tetragonal LaGdCuO4 (No. 107), ε_biax = +1.5% in the (001) plane by PBE => largest spin moment on one atom 6.769 μB, energy relative to the unstrained cell 6.151 meV/atom, mean in-plane stress, positive in tension 4.911 GPa
orthorhombic EuH2 (No. 62), ε_biax = +1.5% in the (001) plane by PBEsol => largest spin moment on one atom 6.581 μB, energy relative to the unstrained cell 1.399 meV/atom, mean in-plane stress, positive in tension 1.387 GPa
rhombohedral GdGa2AlO6 (No. 146) by HSE06 => largest spin moment on one atom 6.844 μB
Na6CrAs4 (P63mc) by PBE => largest spin moment on one atom 0.000 μB
tetragonal CoTa2O6 (No. 136), moments aligned ferromagnetically by PBEsol => largest spin moment on one atom 2.548 μB
orthorhombic TaCoSi (No. 62) by PBE => largest spin moment on one atom 0.000 μB
hexagonal CsMnI3 (No. 194), ε_biax = +3% in the (0001) plane by LDA => largest spin moment on one atom 4.701 μB [expt.: unstrained CsMnI3 (P63/mmc): ordered moment = 3.7 μB (powder, for Mn, neutron diffraction)]
Ag2FeC2O6 (R-3) by PBE+U => largest spin moment on one atom 3.770 μB
HfTiV2O8 (Pm), +2.4% biaxial strain in the (010) plane by PBEsol => largest spin moment on one atom 0.923 μB
rock salt NiO by HSEsol (remark: not the ground state) => largest spin moment on one atom 1.728 μB [expt.: ordered moment = 2 μB (rock salt, for Ni)]
hexagonal ordered MnSe0.25Te0.75 (No. 187) by PBE => largest spin moment on one atom 4.035 μB
MnBi2Te4, sheet by HSE06 => largest spin moment on one atom 4.470 μB
orthorhombic Eu2Mn2CoSi5 (No. 72) by PBE+U => largest spin moment on one atom 6.650 μB
monoclinic MnZnS2 (No. 8) by PBEsol => largest spin moment on one atom 4.572 μB
HfTi2VS8 (Pmmm), +2% biaxial strain in the (100) plane by r2SCAN => largest spin moment on one atom 1.254 μB
trigonal MgCo3Zn4O8 (No. 156) by r2SCAN => largest spin moment on one atom 2.600 μB
tetragonal Sr2HfRuO6 (No. 87), +1.12% [110]/[001] shear strain by PBE => largest spin moment on one atom 1.402 μB
rhombohedral NiPtF6 (No. 148), ε_biax = -1.5% in the (0001) plane by LDA+U => largest spin moment on one atom 1.710 μB
NiFI, isolated sheet by PBE+U => largest spin moment on one atom 1.748 μB
monoclinic NaNiGe2O6 (No. 15) by PBE+U => largest spin moment on one atom 1.570 μB
cubic LaFeAl2O6 (No. 225) by r2SCAN (remark: not the ground state) => largest spin moment on one atom 3.894 μB
trirutile Cr2TeO6 by r2SCAN => largest spin moment on one atom 2.820 μB [expt.: ordered moment = 2.5 μB (tetragonal, for Cr, neutron diffraction)]
rhombohedral Cs2Ni3ZrF12 (No. 166) by r2SCAN => largest spin moment on one atom 1.770 μB
delafossite AgCrO2 (R-3m) by PBEsol => largest spin moment on one atom 2.793 μB
tetragonal Co4V4Si7 (No. 139) by PBE => largest spin moment on one atom 0.000 μB
rhombohedral Ca6Mn3FeO12 (No. 155) by r2SCAN => largest spin moment on one atom 4.400 μB
Gd2Fe17C3 (R-3m) by PBE+U => largest spin moment on one atom 7.010 μB
tetragonal FeGa2Te4 (No. 111) by PBE => largest spin moment on one atom 3.094 μB
orthorhombic CrSBr (No. 59) by vdW-DF-cx => largest spin moment on one atom 2.865 μB [expt.: ordered moment = 3.09 μB (for Cr, at 1.8 K, by neutron diffraction, on a powder)]
monoclinic CdMnO2 (No. 12) by r2SCAN => largest spin moment on one atom 4.482 μB
Sr3CoIrO6 (C2/c) by PBE+U => largest spin moment on one atom 2.650 μB [expt.: Sr3CoIrO6 (R-3c): ordered moment = 3.6 μB (for Co, 4 K, neutron powder diffraction)]
monoclinic K2Co2Nb4O13 (No. 12) by r2SCAN => largest spin moment on one atom 2.680 μB